formula	symmetry	case	lab value	theory	remark	result
Sr<sub>6</sub>CaSnB<sub>6</sub>O<sub>18</sub>	#148	-	-	r2SCAN meta-GGA	-	net moment 0.00 μB per atom
Ga<sub>4</sub>Cu<sub>4</sub>Hf<sub>3</sub>	#71	-	-	r2SCAN meta-GGA	-	bulk modulus 143 GPa
AlZnON	#31	-	-	DD-RSH-CAM with spin-orbit coupling	-	calculated excess of the least direct gap over the band gap by DD-RSH-CAM 0.00 eV
Zn<sub>3</sub>CdSe<sub>4</sub>	#215	-	-	r2SCAN+rVV10	-	density 5.43 g/cm³; energy above competing phases 13 meV/atom; cohesive energy 2.93 eV/atom
antimony telluride	#166	gap: HSE06, wavelength: 193, period: 100, width: 30, height: 150	-	Meep, on r2SCAN	-	wire-grid extinction ratio at 193 nm 18.3 dB; wire-grid transmittance at 193 nm 27 %
InY<sub>3</sub>O<sub>6</sub>	#148	-	-	the Bethe-Salpeter equation (on r2SCAN's bands, from G0W0's gap)	-	calculated photon energy of the first bright exciton (counted from G0W0's gap) 5.58 eV
Heusler SnMnRh<sub>2</sub>	-	(3 3 1) face	-	r2SCAN meta-GGA	-	surface energy 1.71 J/m²
Co<sub>2</sub>FeMn	#225	-	-	r2SCAN meta-GGA	-	width of the hyperbolic range of photon energy 0.00 eV; chroma C* 2; lightness L* 80; redness a* 1; yellowness b* -1; least plasma energy over polarisations 3.36 eV
ZnTe	F-43m	-	-	r2SCAN meta-GGA	-	calculated Kane energy of the transition across the least direct gap 15.00 eV
La3CoZn	C2/m	-	-	r2SCAN meta-GGA	-	resistivity at 300 K of a square wire 8 nm wide in r2SCAN, with any correction for spin-orbit coupling 185.2 μΩ cm; Drude lifetime of the electrons at 300 K in r2SCAN, with any correction for spin-orbit coupling 6.0 fs; phonon-limited resistivity at 77 K by Ziman's formula in r2SCAN, with any correction for spin-orbit coupling 39.58 μΩ cm; plasma energy in r2SCAN, with any correction for spin-orbit coupling 2.14 eV; rise of the phonon-limited resistivity with temperature at 300 K 0.340 % per K; ratio of the highest to the lowest resistivity by direction in r2SCAN, with any correction for spin-orbit coupling 1.62
IrTiGe	#62	-	electron–phonon coupling constant 0.48 (polycrystal, by McMillan's formula, McMillan formula from Tc and Debye temperature)	linear response in PBEsol	-	electron-phonon coupling λ 0.80
ZnHgMg<sub>2</sub>S<sub>4</sub>	#121	-	-	r2SCAN meta-GGA	-	density 4.08 g/cm³; energy above competing phases 28 meV/atom; cohesive energy 3.25 eV/atom
In<sub>3</sub>AgAs<sub>2</sub>S<sub>2</sub>	#115	-	-	r2SCAN+rVV10, at 300 K with vibrations	-	volume at 300 K with vibrations by r2SCAN 26.27 Å³ per atom
W<sub>3</sub>MgN<sub>4</sub>	#221	-	-	r2SCAN meta-GGA	-	largest atomic moment 0.22 μB; magnetisation 0.00 T; size of the spin polarisation at Fermi level 0.00 %; lead of parallel spins over the best other order -5 meV per magnetic atom
TiZrC	#74	-	-	r2SCAN meta-GGA	-	density 5.43 g/cm³; energy above competing phases 34 meV/atom; cohesive energy 6.71 eV/atom; states at Fermi level 0.34 per eV per atom
Gd3InO6	Ia-3	-	-	HSE06 hybrid DFT	-	calculated band gap 3.64 eV
Cr<sub>4</sub>Cu<sub>3</sub>YO<sub>12</sub>	#204	temperature: 300	-	Boltzmann equation in PET-OMat, on a structure that the potential relaxed and DFT didn't	without scattering by spins	mean lattice thermal conductivity at 300 K by the Boltzmann equation in a learned potential 5.90 W/(m K); lattice thermal conductivity in its best direction at 300 K by the Boltzmann equation in a learned potential 5.90 W/(m K); lattice thermal conductivity in its worst direction at 300 K by the Boltzmann equation in a learned potential 5.90 W/(m K); ratio of the best direction's lattice thermal conductivity to the worst's at 300 K by the Boltzmann equation in a learned potential 1.00; mean lattice thermal conductivity with one isotope of each element at 300 K by the Boltzmann equation in a learned potential 5.93 W/(m K); lattice thermal conductivity along a at 300 K by the Boltzmann equation in a learned potential 5.90 W/(m K)
Nb8GaC4	C2/m	-	-	r2SCAN meta-GGA	-	bulk modulus 207 GPa
CaPt4Si2	P42/mnm	-	-	r2SCAN meta-GGA	-	density 12.69 g/cm³; energy above competing phases 50 meV/atom; cohesive energy 5.80 eV/atom; states at Fermi level 0.43 per eV per atom
V<sub>3</sub>ZnO<sub>7</sub>	#62	-	-	r2SCAN+U	-	volume 12.2 Å³ per atom
γ-Y2Si2O7	P21/c	-	-	QSGW with the vertex	-	band gap by QSGW with the vertex 9.05 eV; least direct gap by QSGW with the vertex 9.13 eV
Cr<sub>3</sub>K<sub>2</sub>Te<sub>6</sub>	#12	-	-	DFT (PBEsol)	-	phonon-limited resistivity at 300 K along the best direction 48.09 μΩ cm
MgCu2-type W<sub>2</sub>Zr	-	-	-	the Boltzmann equation for a metal (r2SCAN, scaled by Ziman's formula, with PBEsol's spin-orbit correction)	-	phonon-limited resistivity at 77 K by Ziman's formula in r2SCAN, with any correction for spin-orbit coupling 1.73 μΩ cm
HfSrSb<sub>2</sub>	#166	-	-	r2SCAN+rVV10	-	energy of formation -0.93 eV per atom
InGeTe3	P-31m	-	-	r2SCAN meta-GGA	-	electronic permittivity 10.69; lowest optical vibration at Γ 37 cm⁻¹; highest vibration at Γ, with the longitudinal shift 282 cm⁻¹; lowest polar vibration 69 cm⁻¹; static birefringence 1.896
SrGa2O4	Pnma	(100) surface	-	r2SCAN meta-GGA	-	ionization potential 3.50 eV
ZnSiSb<sub>2</sub>	#122	-	-	r2SCAN+rVV10	-	bulk modulus 60 GPa
rocksalt calcium polonide	-	-	-	r2SCAN meta-GGA	-	electronic permittivity by r2SCAN 6.84
cobalt aluminate spinel	-	-	-	HSE06 hybrid DFT	-	net moment 0.00 μB per atom
Ti6AuIn	Pm-3	-	-	r2SCAN meta-GGA	-	largest atomic moment 0.46 μB; magnetisation 0.00 T; size of the spin polarisation at Fermi level 0.00 %; lead of parallel spins over the best other order -10 meV per magnetic atom
Ta<sub>2</sub>Cd<sub>4</sub>O<sub>9</sub>	#165	-	-	HSE06 hybrid DFT	-	calculated least direct gap 3.94 eV; density 8.11 g/cm³; energy above competing phases -2 meV/atom
orthorhombic TbMn$_{4}$Si$_{2}$	No. 65	-	-	r2SCAN+DMFT at 600 K with a fixed double counting, paramagnetic, from the conductivity under 0.5 eV	-	plasma energy of the conductivity under 0.5 eV by DMFT 3.57 eV